First-principles data

SevenNet-0 (machine-learned potential) run on PtNi₃Si₂ [P6̄m2, #187], at a pressure of 4.5 GPa finished: atomic volume = 12 Å³/atom
DFT (r2SCAN) run on NiCo6Ge [P-6m2], +1.5% biaxial strain in the (0001) plane finished: atomic volume = 11 Å³/atom
DFT-LDA run on Fe₄IrGa₅ [P4/mmm, #123] finished: atomic volume = 12 Å³/atom
HISS run on Eu₂H₃Cl [P3̄m1, #164], ε_biax = +0.8% in the (0001) plane finished: atomic volume = 16 Å³/atom
HSEsol run on Ba₂CaScTi₂O₉ [P3̄m1, #164] finished: atomic volume = 12 Å³/atom
DFT (r2SCAN) run on Nb₅MnAu₄ [P4/mmm, #123] finished: atomic volume = 17 Å³/atom
rVV10 run on C₁₀H₁₀Cl₂CdN₆O₂ [P1̄, #2], at a pressure of 1 GPa finished: atomic volume = 10 Å³/atom
r2SCAN+D3(BJ)-ATM run on C₅H₄N₂O₃S₂ [P1̄, #2] finished: atomic volume = 11 Å³/atom [measured: volume 11.38 Å³/atom (293 K, diffraction)]
hybrid DFT (HSE06) run on beta-Ga2Se3 [Cc], +0.5% uniaxial strain along [010] finished: atomic volume = 25 Å³/atom [measured: unstrained Ga2Se3 (Cc): volume 24.56 Å³/atom (diffraction)]
DFT (r2SCAN) run on Mg₂LaAs₂ [P3̄m1, #164], ε_biax = +4.5% in the (0001) plane finished: atomic volume = 25 Å³/atom
DFT (r2SCAN) run on layered hexagonal MgMoN₂ finished: atomic volume = 10 Å³/atom [measured: volume 9.68 Å³/atom (298 K, diffraction)]
DFT (PBEsol) run on HgZn₄S₃Se₂ [Imm2, #44] finished: atomic volume = 22 Å³/atom